NaNbN2 (Pna21) by DD-r²SCANH with spin-orbit coupling => computed band gap 3.7 eV
SiI3 (R-3) by HSE06+D3 => formation energy -0.4 eV/atom
LiEr2Pd6 (Fm-3m) by r2SCAN => density 11.06 g/cm³, energy above competing phases 66 meV/atom, states at Fermi level 0.16 per eV per atom
MoAs2Te2 (P3m1) by r²SCAN+rVV10 => formation energy -0.2 eV/atom
PdIBr (P21) by r²SCAN with spin-orbit coupling => band gap with spin-orbit coupling in r2SCAN 0.26 eV
CaCdO2 (I41/amd) by HSE06 => computed least direct gap 3.52 eV, density 5.73 g/cm³; vs experimental value: Cd0.5Ca0.5O (alloy, Fm-3m): optical gap = 2.83 eV
UNbVO8 (P-1) by r²SCAN+rVV10 => formation energy -2.9 eV/atom
YMg2Ru2 (I4/mmm) by PBEsol => density 6.51 g/cm³, states at Fermi level 0.90 per eV per atom
Rb2TlBiO3 (R3m) by r2SCAN => net magnetic moment 0.0 μB/atom
NZP-type RbTi2(PO4)3 by r2SCAN => density 3.26 g/cm³, energy above competing phases -23 meV/atom, cohesive energy 5.81 eV/atom
Zn2Sn5P4Cl4 (P2/m) by r2SCAN => net magnetic moment 0.0 μB/atom
BiPt2Te3 (P3m1) by r2SCAN => density 10.44 g/cm³, energy above competing phases -2 meV/atom, cohesive energy 3.81 eV/atom, states at Fermi level 0.27 per eV per atom
NaCl-type LaTe by phonons alone in r²SCAN, at 300 K => mean free path of electrons at 300 K 5.0 nm
KH2PO3S (Cm) by at 1064 nm, r²SCAN carried to HSE06's gap by Miller's rule => largest d for like polarisations at 1064 nm 2.44 pm/V, powder's d at 1064 nm 1.32 pm/V, phase-matched d²/n³ at 1064 nm 0.387 pm²/V², phase-matched effective d at 1064 nm in the best direction 1.23 pm/V
AlSbO3 (R-3) by r2SCAN => density 4.39 g/cm³, energy above competing phases -9 meV/atom, cohesive energy 5.29 eV/atom
NbZnAl2 (P4/mmm) by r²SCAN with the coupling to phonons => Sommerfeld coefficient γ in r2SCAN 4.75 mJ/(mol K²)
CdAuSeCl (C2/m) by r²SCAN+rVV10 => volume 24 Å³/atom
BaMgAsH (P3m1) by r²SCAN, of the electrons alone, at long wavelengths => refractive index 2.680, birefringence 0.090
Ti2S3 (R3m) by vdW-DF3-opt2 => density 3.64 g/cm³, energy above competing phases 114 meV/atom, states at Fermi level 0.69 per eV per atom; vs experimental value: Ti2S3 (cubic, Fd-3m): density = 3.584 g/cm³
alpha-PbO2-type MgF2 by r2SCAN => static dielectric constant 5; vs experimental value: MgF2 (P42/mnm): static permittivity = 5.5
ZrAs2 (Pnma) by r²SCAN+rVV10 => formation energy -1.0 eV/atom
PmNbO4 (C2/c) by r2SCAN (remark: 4f moments left out) => net magnetic moment 0.0 μB/atom
ScAlB4 (Pbam) by r2SCAN => volume 9 Å³/atom
CdAlSiAs3 (C2221) by r²SCAN+rVV10 (remark: without LO-TO splitting) => highest zone-center phonon frequency 406 cm-1
LiSc(CN2)2 (C2/m) by PBEsol => density 2.45 g/cm³
Ba2YTaO6 (I4/m) by HSE06 with spin-orbit coupling => excess of the least direct gap over the band gap by HSE06 with spin-orbit coupling 0.00 eV, narrowing of HSE06's band gap by spin-orbit coupling 0.06 eV
TlIn3Br4 (Pmmn) by r²SCAN, averaged at 300 K => mean hole mass 0.36 mₑ
SI2 (P42nm) by r²SCANh => volume 40 Å³/atom
NaCrGeS4 (Pm) by r2SCAN => mean electron effective mass 0.92 m_e
Zn2Pt3O8 (C2/m) by r2SCAN => formation energy -0.8 eV/atom
TeCl2 (P21/m) by r²SCAN+D4 => density 3.73 g/cm³, energy above competing phases 100 meV/atom
ThNi2H2 (P6/mmm) by r2SCAN => plasma energy in r2SCAN 5.30 eV, resistivity at 300 K of a square wire 8 nm wide in r2SCAN 17.7 μΩ cm, phonon-limited resistivity at 77 K by Ziman's formula in r2SCAN 3.04 μΩ cm, rise of the phonon-limited resistivity with temperature at 300 K 0.42 % per K, Drude lifetime of the electrons at 300 K in r2SCAN 9.8 fs, ratio of the highest to the lowest resistivity by direction in r2SCAN 1.79